DFT results

monoclinic Cu₂SiS₃ was studied in PBEsol, where its mean atomic volume equals 17.1 Å³/atom. SnO2 in Ama2 was studied in SOGGA, where its mean atomic volume equals 22.1 Å³/atom. Experiment gives SnO2 (P42/mnm) a volume of 11.91 Å³/atom (diffraction). InSnSb in P3m1 was studied in vdW-DF3-opt1, where its mean atomic volume equals 28.7 Å³/atom. VRuCoPt in P1̄ was studied in r2SCAN, where its mean atomic volume equals 12.8 Å³/atom. Within HISS+SOC, Nb2WTaC4 in Cm is found to have a mean atomic volume of 11.0 Å³/atom. ScHfN in P6̄m2 was studied in rMS-RPBEl, where its mean atomic volume equals 15.6 Å³/atom. Within LDA, Mg2GeO4 in Fd-3m is found to have a mean atomic volume of 9.8 Å³/atom. In experiments on it, the volume is 10.01 Å³/atom (diffraction). PtO2F2 in P-1 was studied in rVV10, where its mean atomic volume equals 13.2 Å³/atom. Within r2SCAN+D3(BJ), WSSe in R3m ((0001)-plane biaxial strain: +1%) is found to have a mean atomic volume of 19.4 Å³/atom. Within r2SCAN, Sn₃Si₅GeC₃ in Cm ((001)-plane biaxial strain: -1.5%) is found to have a mean atomic volume of 17.8 Å³/atom. BaCaZnAg in Amm2 was studied in r2SCAN+SOC, where its mean atomic volume equals 31.6 Å³/atom. Zr₂Ge in P4/nmm was studied in r2SCAN-L, where its mean atomic volume equals 20.2 Å³/atom. hcp metallic silver in P6₃/mmc ((112̄0)-plane biaxial strain: -1%) was studied in r2SCAN, where its mean atomic volume equals 17.2 Å³/atom. When unstrained Ag (P63/mmc) is measured, the volume is 17.81 Å³/atom (diffraction). Sc₂HfAlN in P4/mmm was studied in MACE-MPA-0 (machine-learned potential), where its mean atomic volume equals 16.9 Å³/atom. Co₃Ni in Pm3̄m (at 6 gigapascals) was studied in HISS, where its mean atomic volume equals 10.9 Å³/atom. Within HSE12, B2 NiMn in Pm-3m is found to have a mean atomic volume of 13.0 Å³/atom. As measured, it has a volume of 13.23 Å³/atom (diffraction). Within PBEsol, NiF3 in Pm-3m is found to have a mean atomic volume of 12.6 Å³/atom. Ge₃Si₁₁ in R3m was studied in PBEsol, where its mean atomic volume equals 20.6 Å³/atom. TiNbCu₃Al₃ in P4mm was studied in PBEsol, where its mean atomic volume equals 14.4 Å³/atom. Within LDA, ZrNH in F4̄3m is found to have a mean atomic volume of 10.1 Å³/atom. Li₂TlI₃ in P4̄m2 (at 2 gigapascals) was studied in r2SCAN, where its mean atomic volume equals 31.6 Å³/atom. Mo₂Co₅Pt in Amm2 was studied in SevenNet-0 (machine-learned potential), where its mean atomic volume equals 12.3 Å³/atom. SrCaAuAg in F-43m was studied in r2SCAN, where its mean atomic volume equals 26.3 Å³/atom. BaSrPdGa in R3m (at 2 GPa) was studied in vdW-DF2, where its mean atomic volume equals 35.1 Å³/atom. Within PBEsol, InPbI2Br in Cm is found to have a mean atomic volume of 39.1 Å³/atom. β-manganese monoboride ((100)-plane biaxial strain: -2%) was studied in PET-OMat-S (machine-learned potential), where its mean atomic volume equals 8.2 Å³/atom. Experimentally, unstrained MnB (Pnma) has a volume of 8.59 Å³/atom (300 K, diffraction). Within PBEsol, diyttrium triselenide in C2/m ((001)-plane biaxial strain: +3%) is found to have a mean atomic volume of 28.7 Å³/atom. Within TPSS, CaYCdAg in F4̄3m is found to have a mean atomic volume of 25.3 Å³/atom. LiAgTe in Cmme was studied in HSE06, where its mean atomic volume equals 27.6 Å³/atom. Within PBEsol, Ba₃Mg₅Ge₄ in P4̄3m is found to have a mean atomic volume of 29.1 Å³/atom. FeGa₂Te₄ in P4̄2m was studied in HISS (remark: not the ground state), where its mean atomic volume equals 30.8 Å³/atom. SrZnCdF₆ in P312 was studied in optB88-vdW, where its mean atomic volume equals 15.6 Å³/atom.